Simulation summary

DFT-PBEsol gives HfSn$_2$ in Cmcm, No. 63 (remark: without LO-TO splitting) a highest zone-center phonon of 178 cm-1.
DD-RSH-CAM predicts that In$_2$GaP$_3$ in P3m1, No. 156 (-0.75% biaxial strain in the (0001) plane) has a calculated band gap of 1.32 eV.
hybrid DFT (HSE06) gives MoP in P$\bar{6}$m2, No. 187 (+1.5% shear strain between [11-20] and [1-100]) a lowest optical phonon at the zone centre (negative if imaginary) of 421.0 cm⁻¹.
hybrid DFT (HSE06) gives TiCu2Ga in P4/mmm (remark: doubtful: it relaxed to a cell whose proportions differ from the given one's by over 8%) a density of states within about 0.2 eV of the Fermi level of 0.690 states/eV per atom, a mean Fermi velocity of 3.905 10⁵ m/s, a shear modulus (Hill average) of 45.09 GPa, a Young's modulus (Hill average) of 120.4 GPa, an elastic constant C11 of 157.3 GPa and an elastic constant C12 of 130.9 GPa.
hybrid DFT (HSE06) predicts that GaAl3N4 in Amm2 (-1.5% biaxial strain in the (001) plane) has a calculated smallest direct gap of 4.561 eV. Measurements on GaAl3N4 (alloy, P63mc) find a band gap of 5.2 eV (film, doped, 295 K, photoluminescence).
hybrid DFT (HSE06) gives LiGeAs in R$\bar{3}$m, No. 166 (remark: doubtful: it includes the strain energy of another functional's geometry) a formation energy of -0.28 eV/atom.
optB88-vdW gives CuCo$_5$ in P$\bar{6}$2m, No. 189 a density of states within about 0.2 eV of the Fermi level of 0.755 states/eV per atom, a spin polarisation near the Fermi level of -60.94 % and a largest spin moment on one atom of 1.569 μB.
DFT (r2SCAN) predicts that Zr3MnO in Pm-3m has a volume of 17.6 Å³/atom.